Simulation summary

GGA-PBEsol gives β-NaN3 a c44 of -0.52 GPa, a modulus of rigidity (Hill average) of 5.88 GPa, a polycrystalline Young's modulus (Hill) of 16.49 GPa and a ν_VRH of 0.403.
PET-MAD-S 1.6 (machine-learned potential) gives HfTaC (space group P3m1) (remark: doubtful: the cell is unstable against strain in DFT) a c44 of 76.01 GPa, a ν_VRH of 0.263, a speed of sound (longitudinal, polycrystalline) of 4.908 km s⁻¹, a S-wave velocity of the polycrystalline material of 2.782 km s⁻¹ and a Debye characteristic temperature from elastic data of 374.9 K.
GGA-PBEsol predicts that TiTaAg2 (space group P-6m2, no. 187) has a c44 of 42.15 GPa, a Drude plasma energy ħω_p averaged over directions of 4.498 eV, an ωp (basal plane) of 4.678 eV, a Drude plasma energy ħω_p along the c axis of 4.117 eV, a ρ × λ (directional average) of 11.65 10⁻¹⁶ Ω m² and a product of resistivity and electron mean free path in the ab plane of 10.55 10⁻¹⁶ Ω m².
PET-OMat-S (machine-learned potential) predicts that ZrTaN2 (space group P-6m2, no. 187) has a c44 of 126.4 GPa, a ν_VRH of 0.278, a speed of sound (longitudinal, polycrystalline) of 6.714 km s⁻¹, a S-wave velocity of the polycrystalline material of 3.724 km s⁻¹ and a Debye characteristic temperature from elastic data of 550.0 K.
PET-OMat-S (machine-learned potential) predicts that TiW3Al2C2 (space group P3m1, no. 156) has a c44 of 118.5 GPa, a ν_VRH of 0.269, a speed of sound (longitudinal, polycrystalline) of 5.532 km s⁻¹, a S-wave velocity of the polycrystalline material of 3.111 km s⁻¹ and a Debye characteristic temperature from elastic data of 432.9 K.
GGA-PBEsol predicts that Au (space group Fm-3m) (at 3 GPa) has a c44 of 40.28 GPa, a ν_VRH of 0.433, a speed of sound (longitudinal, polycrystalline) of 3.414 km s⁻¹, a S-wave velocity of the polycrystalline material of 1.171 km s⁻¹ and a Debye characteristic temperature from elastic data of 155.0 K. Experimentally, Au (Fm-3m) at ambient pressure has a Poisson's ratio of 0.44 (293 K), a longitudinal speed of sound of 3240 m/s (293 K, hard drawn), a transverse speed of sound of 1.2 km/s (approximate) and a Debye temperature of 165 K (low-temperature value). Experimentally, Au (fcc, Fm-3m) at ambient pressure has a C44 of 42 GPa.
PET-MAD-S 1.6 (machine-learned potential) gives hcp Lu a c44 of 20.13 GPa, a ν_VRH of 0.294, a speed of sound (longitudinal, polycrystalline) of 2.584 km s⁻¹, a S-wave velocity of the polycrystalline material of 1.395 km s⁻¹ and a Debye characteristic temperature from elastic data of 152.5 K. Experiment gives it a C44 of 26.79 GPa (hcp, single crystal, 300 K), a Poisson's ratio of 0.261 (polycrystal, 295 K), a longitudinal speed of sound of 2.765 km/s (293 K), a transverse speed of sound of 1.574 km/s (293 K) and a Debye temperature of 166 K (approximate value).
PET-OMat-S (machine-learned potential) gives GaAlBAs3 (space group P3m1, no. 156) a c44 of 41.10 GPa, a ν_VRH of 0.248, a hardness (Vickers, empirical estimate) of 6.882 GPa, a speed of sound (longitudinal, polycrystalline) of 5.494 km s⁻¹, a S-wave velocity of the polycrystalline material of 3.179 km s⁻¹ and a Debye characteristic temperature from elastic data of 384.5 K.
PET-OMat-S (machine-learned potential) gives IrCuAl2 (space group P4/mmm, no. 123) a c44 of 105.9 GPa, a ν_VRH of 0.399, a speed of sound (longitudinal, polycrystalline) of 4.788 km s⁻¹, a S-wave velocity of the polycrystalline material of 1.960 km s⁻¹ and a Debye characteristic temperature from elastic data of 276.9 K.
PET-OMAD-S (machine-learned potential) gives TlSbTe2 (space group R-3m, no. 166) a c44 of 30.31 GPa, a ν_VRH of 0.276, a speed of sound (longitudinal, polycrystalline) of 2.761 km s⁻¹, a S-wave velocity of the polycrystalline material of 1.537 km s⁻¹ and a Debye characteristic temperature from elastic data of 160.2 K.
PET-OMAD-S (machine-learned potential) gives SiGe (space group R-3m, no. 166) a c44 of 39.13 GPa, a ν_VRH of 0.255, a hardness (Vickers, empirical estimate) of 6.739 GPa, a speed of sound (longitudinal, polycrystalline) of 5.876 km s⁻¹, a S-wave velocity of the polycrystalline material of 3.369 km s⁻¹ and a Debye characteristic temperature from elastic data of 402.2 K.
PET-OMAD-S (machine-learned potential) gives Sc2AlN3 (space group I4/mmm, no. 139) a c44 of 179.8 GPa, a ν_VRH of 0.185, a speed of sound (longitudinal, polycrystalline) of 10.04 km s⁻¹, a S-wave velocity of the polycrystalline material of 6.243 km s⁻¹ and a Debye characteristic temperature from elastic data of 940.8 K.
PET-OMAD-S (machine-learned potential) predicts that wurtzite InN has a c44 of 42.76 GPa, a ν_VRH of 0.333, a hardness (Vickers, empirical estimate) of 7.323 GPa, a speed of sound (longitudinal, polycrystalline) of 5.305 km s⁻¹, a S-wave velocity of the polycrystalline material of 2.654 km s⁻¹ and a Debye characteristic temperature from elastic data of 355.2 K. Experiment gives InN (P63mc) a Vickers hardness of 11.2 GPa and a Debye temperature of 660 K (calorimetric, fit over narrow temperature range, heat capacity Debye fit). Experiment gives InN (P63mc) a C44 of 55 GPa (film, grazing-incidence inelastic x-ray scattering).
GGA-PBEsol gives fluorite-type PtGa2 (space group Fm-3m, no. 225) a c44 of 29.09 GPa, a Drude plasma energy ħω_p averaged over directions of 8.247 eV, a ρ × λ (directional average) of 8.103 10⁻¹⁶ Ω m², a ν_VRH of 0.417, a speed of sound (longitudinal, polycrystalline) of 3.863 km s⁻¹ and a S-wave velocity of the polycrystalline material of 1.459 km s⁻¹.
GGA-PBEsol gives NaCu2 (space group P6/mmm) a c44 of 23.75 GPa, a Drude plasma energy ħω_p averaged over directions of 6.454 eV, an ωp (basal plane) of 7.099 eV, a Drude plasma energy ħω_p along the c axis of 4.916 eV, a ρ × λ (directional average) of 11.77 10⁻¹⁶ Ω m² and a product of resistivity and electron mean free path in the ab plane of 9.659 10⁻¹⁶ Ω m².
PET-MAD-S 1.6 (machine-learned potential) predicts that ScGaAl2N4 (space group R3m, no. 160) has a c44 of 135.3 GPa, a ν_VRH of 0.227, a speed of sound (longitudinal, polycrystalline) of 9.477 km s⁻¹, a S-wave velocity of the polycrystalline material of 5.631 km s⁻¹ and a Debye characteristic temperature from elastic data of 883.0 K.